Simulation summary

Formula; Space group; System; measured; Theory; Remark; Result
Sr2TeCl2; #164; -; -; WC; -; CBM effective mass 0.50 m0
FeB-type manganese monoboride; -; biaxial ε_∥ = -2%, (100) plane; unstrained MnB (Pnma): volume 8.59 Å³/atom (300 K, diffraction); DFT (PBEsol); -; mean atomic volume 7.9 Å^3/atom
Cd3Hg2Se5; R3m; -; -; DFT-LDA; -; theoretical bandgap energy 0.00 eV
BaSrAsI; #160; biaxial ε_∥ = -0.8%, (11-20) plane; -; HSE06 hybrid DFT; -; mean atomic volume 38.8 Å^3/atom
LiInO2 (lithium indate); #166; -; -; DFT (PBEsol); doubtful; hole eff. mass (directional harmonic avg.) 1.117 m0
RbBa2TaO5; Immm; -; -; r2SCAN+D3(BJ)-ATM; doubtful: it includes the strain energy of another functional's geometry; formation energy from the elements -2.96 eV per atom
Ga3AlN4; #38; -; -; r2SCAN meta-GGA; -; longest center-to-vertex distance in the Al coordination polyhedron 1.905 Å
CsCdGaCl6; #149; -; -; HSE06+BSE; -; "ground-state direct-exciton binding energy 1.527 eV; optical gap (lowest bright exciton) 3.980 eV; refractive index at 589 nm including excitonic effects 1.836"
LaIrGe2Sn; #107; -; -; DFT (PBEsol); without LO-TO splitting; highest phonon wavenumber at q = 0 (without LO–TO splitting) 253 cm-1
ZrW2N3; #8; -; -; r2SCAN meta-GGA; -; ⟨d⟩ from the Zr site to its 6 NNs 2.256 Å
CaMgSi (calcium magnesium silicide); #129; -; -; r2SCAN+D3(BJ); -; formation energy from the elements -0.50 eV per atom
K3Bi3TeS2Se3; #8; -; -; r2SCAN meta-GGA; doubtful: two programs disagree under PBEsol; hole eff. mass (directional harmonic avg.) 1.174 m0
Cd3HgS2Te2; #160; -; -; PBEsol+D3(BJ); -; mean atomic volume 28.0 Å^3/atom
Mg3Sc4Ru; #123; -; -; DFT (PBEsol); -; K_0 61 GPa
Mg3BN3 (magnesium boronitride); #123; -; -; PET-OMat-S (machine-learned potential); -; K_0 111 GPa
NiSc2SiO6; #148; -; -; DD-r2SCANH; -; maximum site-projected spin moment 1.743 Bohr magnetons
InAl2AsBi2; P3m1; -; -; r2SCAN meta-GGA; -; density of electronic states g(E) within roughly 0.2 eV on either side of the Fermi level 0.057 states/eV per atom
SrCaMo2O8; #82; -; -; r2SCAN meta-GGA; -; theoretical bandgap energy 3.94 eV
Cr7Ir; I4/mmm; -; -; PET-OMat-S (machine-learned potential); -; K_0 208 GPa
InGa2Al3Sb6; P3m1; -; -; vdW-DF3-opt2; -; mean atomic volume 30.4 Å^3/atom
AgTaCu2; #187; -; -; HSE06 hybrid DFT; -; mean atomic volume 15.4 Å^3/atom
MgCd2SeSTe; #8; -; -; vdW-DF2; without LO-TO splitting; highest phonon wavenumber at q = 0 (without LO–TO splitting) 313 cm-1
TiGeO4; #65; same cell size and shape as HfGeO4; -; r2SCAN meta-GGA; -; theoretical direct band gap 1.366 eV
IrAl2; #189; -; -; MS-B86bl; -; density of electronic states g(E) within roughly 0.2 eV on either side of the Fermi level 0.251 states/eV per atom
Ba2CaSiO5; #111; -; -; MACE-MPA-0 (machine-learned potential); -; mean atomic volume 17.4 Å^3/atom
TaNbWAg3; #6; -; -; r2SCAN meta-GGA; -; mean atomic volume 16.9 Å^3/atom
Sn3Si2Ge4C3; Cm; -; -; SG4; -; mean atomic volume 18.5 Å^3/atom
Ru5Al3; #187; -; -; PET-OMAD-S (machine-learned potential); -; frequency of the lowest Γ-point optical mode (negative values denote imaginary frequencies) 53.87 cm-1
Ag6Si; C2/m; -; -; HISS; -; density of electronic states g(E) within roughly 0.2 eV on either side of the Fermi level 0.205 states/eV per atom
IrPdCuGa; #216; biaxial ε_∥ = -1%, (001) plane; -; DFT (PBEsol); without LO-TO splitting; highest phonon wavenumber at q = 0 (without LO–TO splitting) 222 cm-1
SnSi5; #119; -; -; GFN1-xTB (tight binding); without LO-TO splitting; highest phonon wavenumber at q = 0 (without LO–TO splitting) 455 cm-1
YInCO; #166; -; -; HSE12; -; theoretical bandgap energy 1.54 eV